Simulation summary

Crystal & Space group & System & lab value & Method & Remark & Result \\
\hline
B2 NiAl & Pm-3m & Sn substituting for Al, 1 in 16 & - & PBE & - & density of states within about 0.4 eV of the Fermi level 0.418 states/eV per atom \\
B2 TiRu & Pm-3m, No. 221 & - & a = 3.06 Å (CsCl type) & r²SCAN & - & lattice constant a 3.070 Å; density 8.551 g/cm³; mean distance to the nearest neighbour 2.658 Å; shortest distance between two atoms 2.658 Å \\
Zn2PBr & R3m, No. 160 & sheet, 2-layer-thick film & - & PET-OMAD-S+D3(BJ) (machine-learned potential) & - & cleavage energy 0.5 J/m² \\
WMo3Se2Te6 & P3m1, No. 156 & neutral Mo vacancy (V(Mo)) (site 1 of 3), periodic cell with 36 atoms & - & PBE & - & net spin moment of the cell 0.000 μB; largest spin moment on one atom 0.000 μB \\
Rh2GeSi & Pmn21, No. 31 & - & - & PBE & - & lowest optical phonon at the zone centre (negative if imaginary) 96.50 cm⁻¹ \\
PtNiGeSi(100) surface & Pmn21, No. 31 & 7.0 Å slab & - & PBE & - & density of states within about 0.2 eV of the Fermi level 0.465 states/eV per atom \\
ZrTiS6 & Pm, No. 6 & sheet, 1-layer-thick film & - & PBE+D3(BJ) & - & calculated smallest direct gap 0.613 eV \\
Re2MoO9 & Cmmm, No. 65 & neutral Mo-on-Re antisite (Mo(Re)), 24 atoms per supercell, pure elements as reference & - & PBE & doubtful & formation energy -1.3 eV \\
K2PtH4 & I4/mmm, No. 139 & - & - & HSE06@PBE & - & calculated band gap 3.8 eV \\
ScGa3O6 & R3, No. 146 & - & - & PBE & - & density 5.524 g/cm³; mean distance to the nearest neighbour 1.963 Å; mean distance from Sc to its 6 nearest neighbours 2.124 Å; mean distance from Ga to its 6 nearest neighbours 2.038 Å \\
ZrNiGe2 & Pmn21 & (100) surface, 5.9 Å film & - & RPBE & - & density of states within about 0.2 eV of the Fermi level 0.575 states/eV per atom \\
Ga3AsSb2 & P3m1 & N substituting for As, 1 in 4 & - & PBE & - & lattice constant a 4.230 Å; lattice constant c 10.34 Å; mean distance from the doped site to its 4 nearest neighbours 2.135 Å; change in volume per atom -4.519 % \\
Na3AgIn2 & Fd-3m, No. 227 & Cd on the Ag site (Cd(Ag)), 1 of 4 replaced & - & r²SCAN & - & density of states within about 0.4 eV of the Fermi level 0.334 states/eV per atom \\
CdI2-type MgI2 & - & - & - & r²SCAN+rVV10 & - & calculated band gap 4.1 eV \\
YIrC2 & Amm2 & - & - & PET-MAD-S 1.6 (machine-learned potential) & - & formation energy -0.4 eV per atom \\
Bi4Sb4SeSTe10 & P1, No. 1 & - & - & LDA & - & energy of mixing from Bi2Sb2SeTe5 and Bi2Sb2STe5 in the Cm structure -0.178 meV/atom \\
MgZnSi2N4 & Pc, No. 7 & - & - & PBEsol & - & volume 10 Å³ per atom \\
ZrSn2(010) surface & Fddd, No. 70 & 4.8 Å slab & - & PBE & - & work function 4.5 eV \\
Ag3IBr2 & P-3m1, No. 164 & neutral Ag vacancy (V(Ag)) (next to 6 Br), periodic cell with 24 atoms & - & HSE06 & doubtful & net spin moment of the cell 1 μB \\
TiAl & Pmmm, No. 47 & - & - & PBEsol & - & volume 16 Å³ per atom \\
TaC & P63mc & neutral Ta vacancy (site 2 of 2), 32-atom cell, Ta-rich & - & revTPSS & doubtful: it includes the strain energy of another functional's geometry & formation energy 4.0 eV \\
tetragonal WSi2 & - & Sn on the Si site (Sn(Si)), +2% equibiaxial strain parallel to (001), Sn doping level 25% & - & PBEsol+SOC & - & density of states within about 0.4 eV of the Fermi level 0.180 states/eV per atom \\
In2TeSe & Cm, No. 8 & sheet, 1-layer-thick film & - & LDA & doubtful & ionization potential 5.8 eV \\
Al6Ga2PAs7 & Cm & - & - & revPBE & - & calculated band gap 1.4 eV \\
Cu2Sb & - & (001) film, around 12 angstroms thick, outermost antimony swapped out for arsenic & - & PBE & - & work function 4.5 eV \\
anti-CdI2-type Ta2C(11-20) surface & - & 7.7 Å slab & - & PBEsol & - & work function 3.7 eV \\
CaBaS2(11-20) surface & R-3m, No. 166 & 8.5 Å slab & - & PBEsol & - & mean distance to the nearest neighbour 2.786 Å; distance between the film's outermost nuclei 6.537 Å; shortest distance between two atoms 2.678 Å \\
Sc4GeTe7 & P-3m1, No. 164 & I on the Te site (I(Te)) (site 4 of 4), 1 of 21 replaced & - & LDA & doubtful: it includes the strain energy of another functional's geometry & substitution energy 0.4 eV \\
xenotime-type ScPO4 & - & - & volume 10.50 Å³/atom (diffraction) & PBEsol & - & volume 10 Å³ per atom \\
gamma-Si3N4 & - & - & - & PBE & - & highest zone-centre vibration of the computed cell 936.1 cm⁻¹ \\
WMo2ReS8 & Pmm2, No. 25 & neutral S vacancy (V(S)) (next to 1 Mo and 2 W), periodic cell with 24 atoms & - & GFN1-xTB (tight binding) & doubtful: it relaxed to a cell whose proportions differ from the given one's by over 8% & density of states within about 0.4 eV of the Fermi level 0.345 states/eV per atom \\
TiSiC2 & P3m1, No. 156 & N on the C site (N(C)) (next to 1 Si and 3 Ti), 1 in every 16, with -1.5% equibiaxial strain parallel to (0001) in the ordered crystal's frame & - & SevenNet-l3i5 (machine-learned potential) & - & substitution energy -3.3 eV \\